Crystal & Space group & Case & Functional & Remark & Calculated min. direct gap [eV] & expt. \\
\hline
(100)-oriented Be2 Hg1 S6 Zn3 surface & C2, monoclinic & 5.6 Å thick & DFT-LDA & - & 2.282 & - \\
(010)-oriented C1 Si6 Sn1 surface & Cm, monoclinic & 7.3 Å thick & GGA-PBEsol & doubtful: the gap is so narrow that the bands may be crossed or inverted & 0.232 & - \\
S3 Se1 Sn1 Zr1 & Cm, monoclinic & - & r2SCAN-L & - & 0.940 & - \\
Na1 O1 Rb1 & P4/nmm, tetragonal & - & HSE06 hybrid DFT & - & 3.715 & - \\
(10-10)-oriented Mg1 S3 Sr2 surface & P-3m1, trigonal & 10.5 Å thick & r2SCAN+D3(BJ) & - & 1.910 & - \\
InGa2As2Sb & Imm2 & (100) surface, 4.2 Å film & HSE03 & - & 1.870 & - \\
BaTeO4 & P21/c & - & HSE06 hybrid DFT & - & 4.332 & - \\
SiSbTe3 & R-3 & sheet, 1 layer & HSE12s & - & 1.827 & bulk SiSbTe3 (R-3): band gap 0.6 eV (powder, optical absorption edge) \\
(11-20)-oriented Ba1 O6 Pd1 Sb1 surface & P312, trigonal & 10.5 Å thick & BLYP & doubtful: the gap is so narrow that the bands may be crossed or inverted & 0.052 & - \\
(11-20)-oriented Cs3 F6 Ga1 surface & R-3, rhombohedral & 13.4 Å thick & HISS+SOC & - & 7.923 & - \\
Be1 S2 Zn1 & - & thin film exposing the (010) face, approximately 12 Å in thickness, {10-10}-oriented in the parent hexagonal frame, tellurium in place of the outermost sulfur & GGA-PBEsol & - & 1.285 & - \\
Mg2Cd3Te5 & I-4m2 & - & HSE06 hybrid DFT & - & 2.142 & Cd0.6Mg0.4Te (alloy, F-43m): band gap 2.35 eV (film, 5 K) \\